Simulation summary

r2SCAN run on monoclinic Y2Zn2Cu (space group No. 12), constrained to the La2Zn2Cu lattice finished: DOS within ~0.2 eV of EF = 0.704 states/eV per atom, GH = 21.12 GPa, Young's modulus (Voigt–Reuss–Hill average) = 53.56 GPa, isotropic Poisson ratio (VRH) = 0.268, longitudinal wave velocity of the polycrystalline aggregate = 3.535 km s⁻¹, shear sound speed (polycrystalline) = 1.990 km s⁻¹
HSE06 run on B2 NiHf (space group Pm-3m) finished: computed energy gap = 0.0 eV
HSE06 run on monoclinic SnAsS3 (space group No. 12) (remark: doubtful) finished: optical constant k at λ = 589 nm = 0.003, index of refraction n for 193 nm light = 1.685
LDA+SOC run on hexagonal UReB3 (space group No. 194) finished: cell volume per atom = 11 Å³/atom [experiment: volume = 11.40 Å³/atom (diffraction)]
r²SCAN+rVV10 run on orthorhombic molybdenum trisulfide (space group No. 62), -1.2% (001) biaxial strain finished: mh* (harmonic average over directions) = 1.072 m_e, energy relative to the unstrained structure = 1.551 meV per atom, mean in-plane stress σ∥ (positive = tensile) = -0.745 GPa
rVV10 run on rhombohedral CaPb2Br6 (space group No. 166) finished: formation energy from the elements = -1.6 eV per atom
HSE06 run on Ca2Ni4AgSn3 (space group P-4m2) finished: DOS within ~0.2 eV of EF = 0.436 states/eV per atom
r2SCAN run on rhombohedral SbGaF6 (space group No. 148) (remark: doubtful) finished: mh* (harmonic average over directions) = 2.197 m_e
r²SCAN+D4+SOC run on triclinic C6H6N2O2Te (space group No. 2), P = 2 GPa finished: computed energy gap = 2.2 eV
LDA run on tetragonal MnCu5Sb (space group No. 123) finished: magnetic moment per atom = 0.5 Bohr magnetons per atom
r2SCAN run on hexagonal Co3Pd (space group No. 187) (remark: doubtful: it includes the strain energy of another functional's geometry) finished: formation energy from the elements = 0.1 eV per atom
r²SCAN+D3(BJ) run on monoclinic Au2ClF3 (space group No. 5), C2-ordered, unlike-pair fraction 50% finished: DOS within ~0.4 eV of EF = 0.385 states/eV per atom
HSE06 run on rhombohedral Cu4ZnGa3 (space group No. 166) finished: computed energy gap = 0.0 eV
PBEsol run on monoclinic silica (space group No. 9), +3% [010]/[001] shear strain finished: computed minimum vertical band gap = 5.600 eV [experiment: unstrained SiO2 (P42/mnm): optical gap = 8.75 eV (single crystal, 290 K, optical absorption threshold)]
PBEsol run on Co4N (space group Pm-3m) finished: index of refraction n for 589 nm light = 2.499, index of refraction n for 193 nm light = 1.809, optical constant k at λ = 193 nm = 1.984
evGW0@PBEsol run on monoclinic aluminum niobate, uniaxial strain ∥ [010]: +1.5%, transverse dimensions constant finished: computed energy gap = 6.1 eV
PBEsol run on orthorhombic YGa3N4 (space group No. 25) finished: B0 = 157 GPa
r2SCAN run on monoclinic Rh3Ru5 (space group No. 10), P = 6 GPa finished: cell volume per atom = 13 Å³/atom
HSE06 run on tetragonal SnGe2SiS8 (space group No. 81), constrained to the SnGe2SiSe8 lattice finished: computed minimum vertical band gap = 3.485 eV, median ħω of optical transitions = 6.602 eV
HISS run on monoclinic C3H3BrN2O3 (space group No. 11) finished: electron effective mass m* = 3.95 m_e
TM run on Ni5Sn (space group R32), spins ferromagnetic finished: magnetic moment per atom = 0.1 Bohr magnetons per atom
SevenNet-l3i5 (machine-learned potential) run on rhombohedral cadmium metagermanate (space group No. 167) finished: B0 = 183 GPa
r2SCAN run on rhombohedral In2Ga3As2Sb3 (space group No. 160), +1.6% biaxial (0001) strain at constant perpendicular cell length finished: computed energy gap = 0.0 eV
PBEsol run on monoclinic Pt3SSe3Te2 (space group No. 8), +2% (001) biaxial strain finished: cell parameter a = 20.24 Å, cell parameter along the b axis = 3.902 Å, lattice parameter c = 4.846 Å, ρ = 9.628 g/cm^3, average nearest-neighbor distance = 2.533 Å, distance from sulfur to the closest atom in its first coordination shell = 2.398 Å